Calculated properties

At the MACE-MPA-0 (machine-learned potential) level, B2 AlSc (space group #221) (-0.5% (001) biaxial strain) (remark: without LO-TO splitting) shows a highest optical phonon frequency at Γ of 281 1/cm. At the GGA-PBE level, CdZnTe2 (space group P-4m2) (-1.6% uniaxial strain along [001]) (remark: without LO-TO splitting) shows a highest optical phonon frequency at Γ of 157 1/cm. At the GGA-PBEsol level, AgGaY₂ (space group #123) (at a pressure of 6 GPa) (remark: without LO-TO splitting) shows a highest optical phonon frequency at Γ of 177 1/cm. According to GGA-PBEsol, zinc-blende HgSe (space group F-43m) (+4.5% biaxial strain in the (001) plane) (remark: without LO-TO splitting) has a highest optical phonon frequency at Γ of 123 1/cm. When unstrained HgSe (F-43m) is measured, the highest zone-centre phonon is 132 cm⁻¹ (far-infrared reflectivity). At the LDA level, MgO₃Zn₂ (space group #8) (-1% (001) biaxial strain) shows a direction-averaged hole mass m_h (harmonic mean) of 0.695 m_e. At the GGA-PBEsol level, CoFeSi₂ (space group #4) shows a theoretical band gap of 0.00 eV. At the PBE+D3 level, 2H-aluminum phosphide shows a CBM effective mass of 0.33 m_e. According to GGA-PBEsol, AlInN₂ (space group #156) (+3% (0001) biaxial strain) has an E(ε) − E(0) of 20.33 meV/atom and a mean in-plane stress (negative in compression) of 8.085 GPa. At the CHGNet 0.3.0 (machine-learned potential) level, Ru (ruthenium) (+2% biaxial strain parallel to (0001), zero out-of-plane strain) shows an E(ε) − E(0) of 21.68 meV/atom and a mean in-plane stress (negative in compression) of 12.26 GPa. At the LDA level, Nb2CN (space group Fd-3m) (remark: doubtful: it includes the strain energy of another functional's geometry) shows an energy difference ΔE with respect to the P4/mmm ordered configuration of -20.30 meV/atom. According to SevenNet-l3i5 (machine-learned potential), CoNi₃Pt₂Si₆ (space group #99) (-1% (001) biaxial strain) (remark: doubtful: it relaxed to a cell whose proportions differ from the given one's by over 8%) has an E(ε) − E(0) of 1.393 meV/atom and a mean in-plane stress (negative in compression) of -1.813 GPa. According to PET-OMat-S+D3(BJ) (machine-learned potential), CsK2ScV2O8 (space group P-3m1) (-3% uniaxial strain along [11-20], other dimensions held) has an E(ε) − E(0) of 6.041 meV/atom and a uniaxial stress (+ tensile, − compressive) of -4.103 GPa. According to LDA, CoAg (space group P-6m2) has an average DOS within approximately ±0.2 eV of the Fermi level of 1.356 states/eV per atom, an average electron speed at the Fermi level of 2.655 10⁵ m/s, a spin polarization near E_F of -76.28 % and a maximum local spin moment of 1.602 μB. At the GGA-PBEsol level, TiHf2Si6 (space group C222) (on the lattice of TiTa2Si6) shows an avg. NN distance r_NN of 2.543 Å and an average distance from the Hf site to its 10 nearest neighbors of 2.687 Å. According to PET-OMat-S (machine-learned potential), Cd4S3Te (space group Amm2) (+3% biaxial strain in the (010) plane) has a volume per atom of 29.5 A^3/atom. At the PET-OMAD-S (machine-learned potential) level, Si2CGe (space group P-4m2) (-2% biaxial strain in the (001) plane) shows a lowest optical-branch frequency at the BZ center (negative for an imaginary mode) of 150.6 1/cm.